When PdPt3Ni4Ge2Si2 in I4mm is calculated with DFT-PBEsol, the formation energy is -0.58 eV/atom. When α-Zr₂N₂S (-0.8% [0001] uniaxial strain) is calculated with DFT (r2SCAN), the energy relative to the unstrained cell is 0.703 meV/atom and the uniaxial stress, positive in tension is -1.754 GPa. When NaSbOCl₄ in C2/m is calculated with SevenNet-0+D3(BJ) (machine-learned potential), the bulk modulus is 24 GPa. When Sc₂S₂Te in R3m is calculated with DFT (LDA), the formation energy is -1.72 eV/atom. When IrNi in Pm-3m (with the lattice vectors of IrAl) is calculated with DFT (LDA) (remark: without LO-TO splitting), the highest zone-center phonon is 190 cm-1. When Na2MoO2Se2 in C2/c (on the lattice of Na2MoO2S2) is calculated with hybrid DFT (HSE06) (remark: doubtful: it relaxed to a cell whose proportions differ from the given one's by over 8%), the lowest optical phonon at the zone centre (negative if imaginary) is 30.17 cm⁻¹. When BSe in Fmm2 is calculated with vdW-DF3-opt2 (remark: doubtful: it includes the strain energy of another functional's geometry), the formation energy is -0.16 eV/atom. We ran DFT-PBEsol on Sr₂Ta₂O₇ in Cmcm (P = 20 GPa) and found that its volume is 12.0 Å³/atom. Measurements on Sr2Ta2O7 (Cmc21) at ambient pressure find a volume of 13.84 Å³/atom (diffraction).